Computed values

1. hexagonal Cr2GaC (space group P63/mmc): vdW-DF2 atomic volume 12.1 A^3/atom
2. spinel ZnGa2O4 (space group Fd-3m): HSE06 hybrid DFT lattice constant a 8.345 Å [expt.: a = 8.37 Å (spinel)]
3. triclinic FeGe(OH)6 (space group P1): MS2 Fe spin moment 0.00 Bohr magnetons
4. In6S7 (space group P21/m): r²SCAN+rVV10 lattice constant a 9.108 Å, lattice constant b 3.886 Å, c lattice constant 17.190 Å, crystallographic angle β 101.79 degrees [expt.: a = 9.09, b = 3.887 Å (crystal structure determination, on the paper's own axes)]
5. monazite-type SrSeO4, single point on the r2SCAN geometry: G0W0@r²SCAN calculated band gap E_g 7.39 eV
6. β-GaS (space group P63/mmc): revPBE (remark: it relaxed far from the starting structure) E_f -0.64 eV atom⁻¹ [expt.: formation enthalpy -209.2 kJ/mol (hexagonal, 298 K)]
7. triclinic K2Mo2O7 (space group P-1): r²SCAN+D4 calculated band gap E_g 3.79 eV
8. bcc V: AM05 polycrystalline shear modulus G 37.3 GPa, E_iso 105 GPa, orientation-averaged Poisson's ratio 0.411, C11 293 GPa, C12 148 GPa, C13 148 GPa [expt.: shear modulus 46.7 GPa (A2), Young's modulus 128 GPa (bcc), Poisson's ratio 0.365 (isotropic), C11 229 GPa (single crystal, 300 K), C12 118.7 GPa (bcc, single crystal, 298 K)]
9. rocksalt NbC (space group Fm-3m): r2SCAN meta-GGA atomic volume 11.3 A^3/atom [expt.: volume 11.16 Å³/atom (diffraction)]
10. C15 LuAl2: OFR2 atomic volume 18.8 A^3/atom
11. antigorite (Mg48Si34O85(OH)62): r²SCAN+rVV10 atomic volume 9.9 A^3/atom
12. brucite (Mg(OH)2): AM05 lattice constant a 3.165 Å, c lattice constant 4.679 Å [expt.: a = 3.147, c = 4.769 Å (brucite)]